Simulation summary

1. Ba2SnSbO6 (P4/mmm): r2SCAN+rVV10 formation energy from the elements -2.41 eV/atom
2. lithium nickel oxide (C2/m): r2SCAN+U formation energy from the elements -1.50 eV/atom; vs measured: LiNiO2 (R-3m): formation enthalpy -593.2 kJ/mol (powder, 298 K, high-temperature oxide melt drop solution calorimetry)
3. Rh2GeSiTe2 (P21): HSEsol formation energy from the elements -0.73 eV/atom
4. sodium trisulfide (Cmcm): r2SCAN+rVV10 formation energy from the elements -0.77 eV/atom; vs measured: Na2S3 (phase not stated): formation enthalpy -103.4 kcal/mol, or -0.8968 eV/atom (298 K)
5. Cs4ZnGa2SnTe8 (P2): r2SCAN formation energy from the elements -0.84 eV/atom
6. PrCuO3 (R-3c): r2SCAN+U formation energy from the elements -2.21 eV/atom
7. Bi2ThO4F2 (C2/c): r2SCAN formation energy from the elements -2.66 eV/atom
8. sillenite bismuth silicon oxide: HSE06 formation energy from the elements -1.29 eV/atom
9. Mg4Al3O (R-3m): r2SCAN formation energy from the elements -0.65 eV/atom
10. Mo2Be2C3 (P63/mmc): r2SCAN formation energy from the elements -0.22 eV/atom
11. GaSnS3 (P-3m1): HSE06+D3 formation energy from the elements -0.61 eV/atom
12. MnFeN2 (P-4m2): r2SCAN formation energy from the elements -0.32 eV/atom
13. RaZrS3 (P63/mmc): r2SCAN+rVV10 formation energy from the elements -2.08 eV/atom
14. ZnSb2 (P41212): r2SCAN formation energy from the elements -0.09 eV/atom
15. ScAsSe2S (Pnma): r2SCAN+rVV10 formation energy from the elements -1.10 eV/atom
16. YMg3Pd4GeSb3 (P-43m): r2SCAN+rVV10 formation energy from the elements -0.70 eV/atom
17. Hf6Po2S (P-3m1): r2SCAN formation energy from the elements -0.47 eV/atom
18. RuPo2 (Pnnm): r2SCAN formation energy from the elements -0.06 eV/atom
19. Cs3MnO3 (P-1): r2SCAN+U formation energy from the elements -1.65 eV/atom
20. Al9O12(NO2)F2 (P-1): r2SCAN+rVV10 formation energy from the elements -3.07 eV/atom
21. SnNb2O4 (R3m): r2SCAN+rVV10 formation energy from the elements -2.21 eV/atom
22. InGa3N4 (Cm): r2SCAN formation energy from the elements -0.46 eV/atom
23. boron nitride (P-6m2): HSEsol formation energy from the elements -1.40 eV/atom; vs measured: BN (phase not stated): formation enthalpy -254.4 kJ/mol, or -1.318 eV/atom (298 K)
24. HfW3O8 (P3m1): r2SCAN formation energy from the elements -2.50 eV/atom